Calculated properties

With DFT-PBEsol, we obtain for Al₆S₇ (P2₁/m, no. 11) (external pressure of 6 GPa) a computed band-gap energy of 0.0 eV.

With HSE06@PBE, we obtain for strontium magnesium tungstate (Sr₂MgWO₆) (Fm3̄m, no. 225) (+3.6% equibiaxial strain in (001)) a computed band-gap energy of 4.5 eV. When unstrained Sr2MgWO6 (I4/m) is measured, the optical gap is 3.6 eV (at room temperature, from the onset of optical absorption).

Calculations on TiC₃O₈ (Cmmm, no. 65) with DFT-HSE06 yield a computed band-gap energy of 2.0 eV.

Calculations on TiTaRu2 (Fm-3m) (at 12 GPa) with LDA+SOC yield a computed band-gap energy of 0.0 eV.

Calculations on indium monosulfide (InS) (P6̄m2, no. 187) (at the lattice parameters of InSe) with PBE+D3(BJ) yield a computed band-gap energy of 0.4 eV. When unstrained InS (orthorhombic, Pnnm) is measured, the band gap is 1.9 eV.

Calculations on ZrW₃Si₂Ge₂ (Pmm2, no. 25) (at the lattice parameters of ZrTi₃Si₂Ge₂) with DFT-r2SCAN yield a computed band-gap energy of 0.0 eV.

With WC, we obtain for a sheet of BiSbSe2Te (+4% uniaxial strain along a shortest lattice vector, other dimensions held) a computed band-gap energy of 0.6 eV.

Calculations on Pb2ZrTiO6 (P4/mmm) with LDA (VWN) yield a computed band-gap energy of 1.6 eV.

Calculations on LiBeP (P4/nmm, no. 129) (+1% equibiaxial strain in (001)) with GW (G0W0 from LDA) yield a computed band-gap energy of 2.1 eV.

With DFT (LDA), we obtain for Pt₂GeSi (Pmn2₁, no. 31) (under +3.6% shear between [001] and [100]) a computed band-gap energy of 0.0 eV.

Calculations on ScZnAlO4 (R3m) (-2.4% biaxial strain in the (0001) plane) with DFT-HSE06 yield a computed band-gap energy of 5.1 eV.

With HSE06@PBE, we obtain for CdP (Pbca, no. 61) a computed band-gap energy of 1.1 eV.

Calculations on CoPt₂Ni (P3m1, no. 156) (+3% equibiaxial strain in (0001)) with DFT-PBEsol yield a computed band-gap energy of 0.0 eV.

With DFT-PBE, we obtain for TiNbNi₄Al₂ (P4/mmm, no. 123) a computed band-gap energy of 0.0 eV.

With DFT-PBE, we obtain for SnSi₂O₆ (C222, no. 21) (external pressure of 10 GPa) a computed band-gap energy of 3.0 eV.

Calculations on cubic CsPbBr3 (Pm-3m) (-0.75% biaxial strain in the (001) plane) with DFT-PBEsol yield a computed band-gap energy of 1.1 eV.

With HSE06@PBE, we obtain for LiY3S3TeSe (P-6) a computed band-gap energy of 2.4 eV.

Calculations on SrAl₂ (Fd3̄m, no. 227) (at the lattice parameters of BaAl₂) with DFT-r2SCAN yield a computed band-gap energy of 0.0 eV.

With DFT-PBE, we obtain for KMgSb (P4/nmm, no. 129) (-1.5% equibiaxial strain in (110)) a computed band-gap energy of 1.3 eV.

With GW (G0W0 from PBE), we obtain for zinc blende cadmium telluride (under uniaxial strain of -0.5% in the [111] direction) a computed band-gap energy of 1.4 eV. When unstrained CdTe (β, F-43m) is measured, the band gap is 1.44 eV (300 K).

Calculations on α-Si3N4 (P31c) (-2.4% biaxial strain in the (0001) plane) with HSE06@PBE yield a computed band-gap energy of 6.6 eV. When unstrained Si3N4 (P31c) is measured, the optical gap is 5.6 eV (powder, diffuse reflectance edge).

With HSE06@PBE, we obtain for a two-dimensional crystal of Zr₂Sn₂TeS₃Se₄ a computed band-gap energy of 0.7 eV.

With PBE+D3(BJ), we obtain for Zr₅AsPTe₄ (R3m, no. 160) (-1% equibiaxial strain in (0001)) a computed band-gap energy of 0.0 eV.

With DFT-PBEsol, we obtain for C3Si (P-4m2) a computed band-gap energy of 1.1 eV.